Simulation summary

[r2SCAN] SnSiSSe3, free-standing 2D crystal, in the unit cell of SnGeSSe3: theoretical minimum direct band gap = 0.961 eV
[rev-vdW-DF2] PbSnO3 (space group P4mm, tetragonal): me* = 0.26 m₀
[HSE06@PBE] BaCaSn2O6 (space group P4/mmm, tetragonal): theoretical minimum direct band gap = 3.785 eV
[r2SCAN] MgZn4S5 (space group R3m, rhombohedral), -1.2% strain applied along the [11-20] axis: cell volume per atom = 20 Å³ per atom
[PBE] KBiTi2O6 (space group Amm2, orthorhombic): cell volume per atom = 13 Å³ per atom
[r2SCAN] HfZrTi2W8 (space group P3m1, trigonal), (0001) biaxial strain, ε = +1.2%: cell volume per atom = 18 Å³ per atom
[PBE] GaBBi2 (space group P-4m2), at 4 GPa: length of lattice vector a = 4.093 Å, c-axis lattice parameter = 6.015 Å, D_calc = 8.213 g/cc, average nearest-neighbour interatomic distance = 2.485 Å, average Bi-site bond length (4 nearest neighbors) = 2.545 Å
[SCAN] MgTiO3 (space group P4mm, tetragonal), pressure: 10 GPa: hole eff. mass (directional harmonic avg.) = 1.458 m₀
[r2SCAN] Hf3Nb3C4 (space group P3m1, trigonal), pressure: 12 GPa: cell volume per atom = 13 Å³ per atom
[r2SCAN] Cs2Pb2Br3I3 (space group Pmmm), at 2 GPa: hole eff. mass (directional harmonic avg.) = 0.116 m₀
[LDA] Sn2SSe3, free-standing 2D crystal: electron affinity χ = 5.5 eV
[PBEsol] SnGeSi2O8 (space group C2, monoclinic), +0.8% strain applied along the [100] axis: hole eff. mass (directional harmonic avg.) = 3.393 m₀, strain energy per atom = -0.012 meV atom⁻¹, uniaxial stress σ (positive in tension) = 0.223 GPa
[rigid-ion Morse (force field)] MgZn7O8 (space group R3m, rhombohedral), (10-10) biaxial strain, ε = -1%: cell volume per atom = 12 Å³ per atom
[SevenNet-0 (machine-learned potential)] hexagonal WO3 (space group P6/mmm, hexagonal): cell volume per atom = 16 Å³ per atom [expt.: volume = 14.99 Å³/atom (diffraction)]
[HSE06@PBE] α-cristobalite-like CO2, (001) biaxial strain, ε = -2.4%: theoretical minimum direct band gap = 9.238 eV
[PET-MAD-S 1.6+D3(BJ) (machine-learned potential)] MgGeN2 (space group P3m1), +6.75% shear strain between [1-100] and [0001] (remark: without LO-TO splitting): ω_max(Γ) = 858 cm⁻¹
[PBE+D3] fluorite SiO2: theoretical minimum direct band gap = 2.031 eV [expt.: SiO2 (P42/mnm): optical gap = 8.75 eV (single crystal, 290 K, optical absorption threshold)]
[LDA] InGa4N5 (space group R3m, rhombohedral), (0001) biaxial strain, ε = +3%: hole eff. mass (directional harmonic avg.) = 0.381 m₀, average in-plane stress (σxx + σyy)/2 (tensile > 0) = 10.77 GPa
[PBEsol] TaNbO5 (space group C2/m, monoclinic), pressure: 3 GPa: length of lattice vector a = 7.635 Å, lattice parameter b = 7.683 Å, c-axis lattice parameter = 6.776 Å, D_calc = 6.183 g/cc, average nearest-neighbour interatomic distance = 1.916 Å, shortest bond length from O to its first coordination sphere = 1.880 Å
[LDA] ScAlO3 (space group R3c): theoretical minimum direct band gap = 4.878 eV
[HSEsol] In4TeS3, free-standing 2D crystal, isotropic in-plane strain of +2%: theoretical minimum direct band gap = 2.516 eV
[SCAN] Pt2Pd2GeSi3 (space group Pm, monoclinic): average DOS within approximately ±0.2 eV of the Fermi level = 0.235 states/eV per atom
[PET-OMAD-S (machine-learned potential)] CuPt-ordered InGaSb2: ΔEf = -0.1 eV atom⁻¹
[LDA] CrCTe (space group Pmn21), +2% biaxial strain in the (010) plane: theoretical electronic band gap = 0.0 eV
[PBE+D3(BJ)] In3AlPAs3 (space group R3m, rhombohedral): hole eff. mass (directional harmonic avg.) = 0.087 m₀
[WC] L12 TiPd3: cell volume per atom = 14 Å³ per atom [expt.: volume = 13.94 Å³/atom (diffraction)]
[PBEsol] SnC (space group P63mc, hexagonal): hole eff. mass (directional harmonic avg.) = 0.205 m₀
[PBEsol] Ru9Rh (space group P-6m2), -1% biaxial strain in the (0001) plane: cell volume per atom = 13 Å³ per atom
[PBE0@PBE] Cd3Zn3S5Se (space group Cm), -0.5% biaxial strain in the (001) plane: theoretical minimum direct band gap = 3.079 eV
[PBE+U] Gd12Fe6Sn (space group Im-3, cubic): ΔEf = -0.1 eV atom⁻¹
[PBE] PbCl2, free-standing 2D crystal, uniaxial strain εxx = +0.5%, x ∥ shortest lattice vector: IP = 7.5 eV
[r2SCAN] ZrNb5N6 (space group R32, rhombohedral) (remark: doubtful: the average over energy may be far from the value at the Fermi level itself, and can even change the other way): average DOS within approximately ±0.4 eV of the Fermi level = 0.272 states/eV per atom